DFT results

Sn3TiSb5 [Cmmm] by r2SCAN+rVV10 => V/N 26 Å³ per atom
IrScO4 [I41md] by r2SCAN => V/N 11 Å³ per atom
La3Co2C3 [I4/mmm] by r2SCAN => V/N 19 Å³ per atom
AlAuMn2 [Fm-3m] by r2SCAN => V/N 15 Å³ per atom
In2Cr2C [P-3m1] by r2SCAN => V/N 15 Å³ per atom
Al2Zn2PN5 [P1] by r2SCAN+rVV10 => V/N 10 Å³ per atom
Pd2FeNa [P4/mmm] by r2SCAN => V/N 15 Å³ per atom
FeO(OH) (iron oxyhydroxide) [Cm] by r2SCAN+U+rVV10 => V/N 10 Å³ per atom; vs measured: FeO(OH) (Cmc21): volume = 9.32 Å³/atom (diffraction)